PBE0 run on kesterite copper zinc tin sulphide, geometry: r2SCAN finished: theoretical band gap = 1.96 eV
r2SCAN0 run on iron diiodide (P3̄m1, #164) finished: theoretical band gap = 4.18 eV
TASK run on Y3Fe5O12 (Ia-3d), on the r2SCAN+U structure finished: theoretical band gap = 2.47 eV [experiment: band gap = 2.8 eV]
r2SCANh run on ilmenite FeTiO3 (R-3), on the r2SCAN+U structure finished: theoretical band gap = 1.76 eV
G0W0 from r2SCAN run on Cs2SnI6 (Fm-3m), on the r2SCAN+rVV10 structure finished: theoretical band gap = 1.55 eV
r2SCANh run on cadmium thiogallate (CdGa₂S₄) finished: theoretical band gap = 3.35 eV [experiment: band gap = 3.44 eV (single crystal, photoelectric measurements)]
LAK run on diamond cubic Si (Fd-3m) finished: theoretical band gap = 1.19 eV [experiment: band gap = 1.14 eV (diamond, 298 K)]
rev-vdW-DF2 run on cotunnite-type plumbous bromide finished: theoretical band gap = 3.02 eV [experiment: optical gap = 3.93 eV (8 K, two-photon excitation spectroscopy)]
r2SCAN0 run on Cs₂ZnSn₃Se₈ (P2₁2₁2₁, #19) finished: theoretical band gap = 3.18 eV [experiment: band gap = 2.12 eV (orthorhombic)]
MS2 run on dwornikite (NiSO₄·H₂O) finished: theoretical band gap = 3.30 eV
PBE0 run on Ag₂PdO₂ (Immm, #71), geometry: r2SCAN finished: theoretical band gap = 1.82 eV
DD-RSH-CAM with spin-orbit coupling run on Ag₅SbS₄ (Cmc2₁, #36), geometry: r2SCAN finished: theoretical band gap = 1.77 eV [experiment: band gap = 1.6 eV (stephanite)]